DFT results

Within LDA, the magnesium zinc cadmium telluride MgZnCd5Te7 in #8 (remark: doubtful: it includes the strain energy of another functional's geometry) is found to have an alloy formation enthalpy from the Imm2 parent compounds Mg2Cd5Te7 and Zn2Cd5Te7 of 1.260 meV atom⁻¹. LaCuO3 in R-3c was studied in SevenNet-l3i5 (machine-learned potential), where its atomic volume equals 11.8 Å3/atom. In the lab, it shows a volume of 11.54 Å³/atom (diffraction). Within r2SCAN, intermetallic Fe2Rh4SnPb in #65 is found to have an enthalpy of formation of -0.23 eV atom⁻¹. Within r2SCAN, WRu3Si4 in R3 is found to have an atomic volume of 13.3 Å3/atom. intermetallic NbPd2Pt in #123 was studied in LDA, where its calculated electronic band gap equals 0.00 eV. Ga2Mg2S3Te2 in #164 was studied in rev-vdW-DF2, where its lowest q = 0 optical phonon frequency ν_opt (minus sign if imaginary) equals 30.18 1/cm. Within PET-OMat-S (machine-learned potential), intermetallic MgYPt4 in #216 is found to have an atomic volume of 18.2 Å3/atom. Within PBEsol, the cadmium mercury zinc sulfide Cd2HgZn2S5 in #160 is found to have an atomic volume of 22.5 Å3/atom. Al3GaAs3Sb in #156 was studied in r2SCAN, where its hole effective mass m_h* harmonically averaged over directions equals 0.262 m₀. Within DD-RSH-CAM, LiBGeO4 in #82 is found to have a calculated electronic band gap of 9.28 eV. Within r2SCAN+rVV10, intermetallic TaAgNiCu in #119 (lattice parameters set to TaRhNiCu values) is found to have a DOS near E_F (about ±0.2 eV) of 0.687 states/eV per atom, an average Fermi velocity of 2.478 10⁵ m/s, a spin polarization near E_F of -18.29 % and a largest local magnetic moment (spin contribution) of 0.271 Bohr magnetons. Within PBEsol, the lead tin telluride Pb6SnTe7 in #166 (remark: doubtful) is found to have a m_e* of 0.12 m₀.